First-principles data

fluorite-type cobalt disilicide, at 4.5 GPa
functional: GFN1-xTB (tight binding)
cell volume per atom: 13.3 Å3/atom
experimental value: CoSi2 (Fm-3m) at ambient pressure: volume = 12.87 Å³/atom (diffraction)

Cu (copper)
functional: r²SCAN
cell volume per atom: 11.5 Å3/atom
experimental value: volume = 11.81 Å³/atom (diffraction)

Mg₅Au (R32, rhombohedral)
functional: EAM (force field)
cell volume per atom: 21.3 Å3/atom

Pd₂Ni₆Ge₇Si (Pm, monoclinic), -1% biaxial strain in the (001) plane
functional: SevenNet-0 (machine-learned potential)
cell volume per atom: 14.1 Å3/atom

HgZnTe₂ (P3m1, trigonal)
functional: Stillinger-Weber (force field)
cell volume per atom: 30.9 Å3/atom

NaS (sodium disulfide) (Pm3̄m, cubic)
functional: SevenNet-l3i5 (machine-learned potential)
cell volume per atom: 19.7 Å3/atom
experimental value: NaS (R-3m): volume = 26.23 Å³/atom (diffraction)

Pt₃NiGe₂Si₂ (Pm, monoclinic), +1.2% uniaxial strain along [010]
functional: PBE
cell volume per atom: 15.4 Å3/atom

CaHgF₃ (R3c, rhombohedral)
functional: PBEsol
cell volume per atom: 16.4 Å3/atom

Au₂AgIn (Pmm2, orthorhombic)
functional: PBEsol
cell volume per atom: 18.0 Å3/atom

AgAsBr₄ (C2/m, monoclinic)
functional: PBE+D3(BJ)
cell volume per atom: 28.0 Å3/atom

ZrSi₄CGe₄ (Cm, monoclinic)
functional: PBEsol
cell volume per atom: 19.2 Å3/atom

Sn3GeSi2N8 (Pm), -1% biaxial strain in the (001) plane
functional: PBE
cell volume per atom: 13.8 Å3/atom